First-principles data

## rhombohedral Au2In3Sb in R3m, neutral missing Au atom (next to 7 In and 1 Sb), 24-atom supercell, +2% in-plane biaxial strain, (0001)-oriented in the ordered crystal's frame
PBEsol results
remark: doubtful
electronic density of states near the Fermi level (within about 0.4 eV): 0.369 states/eV per atom

## CdZn2O3 in Imm2, (010) surface, 20.4 Å film
revPBE results
E_vac − E_CBM: 5.35 eV

## rhombohedral CoAg in R-3m, Ni at the Ag position, substituted fraction x = 1/16
r2SCAN results
electronic density of states near the Fermi level (within about 0.4 eV): 0.646 states/eV per atom
spin polarisation near the Fermi level: -59.01 %
total spin magnetic moment of the cell: 29.95 Bohr magnetons
largest atomic spin magnetic moment: 2.016 Bohr magnetons

## zinc-blende HfC (1 1 0) surface, 7.1 Å slab
HSE06@PBE results
calculated bandgap energy: 1.03 eV

## rhombohedral TiCrC2 in R-3m, Fe at the Cr position, substituted fraction x = 1/7
r2SCAN results
remark: doubtful
substitutional energy: -0.52 eV

## orthorhombic Ta2F in Fmmm
rev-vdW-DF2 results
electronic density of states near the Fermi level (within about 0.4 eV): 0.665 states/eV per atom

## 2H-SnS2 in P-3m1, sheet, 1 layer
PBE+D3(BJ) results
average electron effective mass: 0.38 m0

## In2GaAsSb2 in P3m1, (11-20) surface, 4.4 Å film
r2SCAN results
E_vac − E_CBM: 3.69 eV

## tetragonal ZnS in P4_2/mnm
LAK results
calculated largest gap near E_F: 3.380 eV
calculated HOMO-LUMO energy gap ΔE_HL: 3.380 eV
measured: ZnS (sphalerite, F-43m): band gap = 3.6 eV

## tetragonal NiRu (1 1 0) surface in P4/mmm, 7.2 Å slab
r2SCAN results
electronic density of states near the Fermi level (within about 0.2 eV): 1.575 states/eV per atom

## orthorhombic PtPdGeSi in Pmn2_1
PET-MAD-S 1.6 (machine-learned potential) results
lowest ω_opt(Γ) (< 0 if imaginary): 57.39 1/cm

## Cs3P2Br9 in P-3m1
r2SCAN results
directionally averaged hole effective mass (harmonic mean): 1.056 m0

## orthorhombic TiSi (0 1 0) surface in Cmmm, 8.4 Å slab
PBE results
work function φ: 3.60 eV

## chalcopyrite InGaP2 (1 1 0) surface in I-42d, 8.0 Å slab
HSE06@PBE results
E_vac − E_CBM: 3.74 eV

## trigonal HgZnS2 in P3m1, neutral antisite Zn on the Hg sublattice, vs. pure elements, 36 atoms/cell
r2SCAN results
formation energy: -1.69 eV

## rhombohedral CoAuIn4 (11-20) surface in R-3m, 9.1 Å slab
r2SCAN results
electronic density of states near the Fermi level (within about 0.2 eV): 0.627 states/eV per atom

## α′-Ag3In in Pm-3m, neutral O interstitial, Ag-rich environment, 32 atoms per supercell
MACE-MPA-0 (machine-learned potential) results
formation energy: -0.66 eV

## monoclinic TiSiGe (0 0 1) surface in P2/c, 12.0 Å slab
PBEsol results
γ_surf: 1.91 J m⁻²

## delafossite YCuO2 in R-3m, Pb at the Cu position, substituted fraction x = 1/7
PET-OMat-S (machine-learned potential) results
substitutional energy: 0.85 eV

## TiW2 in Fmmm, (100) surface, 9.5 Å film
PBEsol results
work function φ: 4.14 eV

## SrNi2As2 in I4/mmm, (101) surface, 7.7 Å film
rVV10 results
work function φ: 4.43 eV

## rock-salt ZrN in Fm-3m
r2SCAN results
electronic density of states near the Fermi level (within about 0.4 eV): 0.322 states/eV per atom
Voigt–Reuss–Hill shear modulus: 159.4 GPa
isotropic Young's modulus in the Voigt–Reuss–Hill (VRH) scheme: 398.1 GPa
elastic stiffness c11: 565.2 GPa
elastic stiffness c12: 113.5 GPa
elastic stiffness c44: 125.8 GPa
measured: shear modulus = 159 GPa (NaCl type), Young's modulus = 510 GPa (fcc), C11 = 471 GPa (rock salt), C12 = 88 GPa (295 K, neutron scattering), C44 = 138 GPa (rock salt)

## InSb-I (1 1 0) surface, 7.0 Å slab
TPSS results
remark: doubtful: it includes the strain energy of another functional's geometry
γ_surf: 0.37 J m⁻²

## tetragonal FeCoNi (1 0 0) surface in I4mm, 3.7 Å slab
PBEsol results
net spin moment: 1.75 μB/atom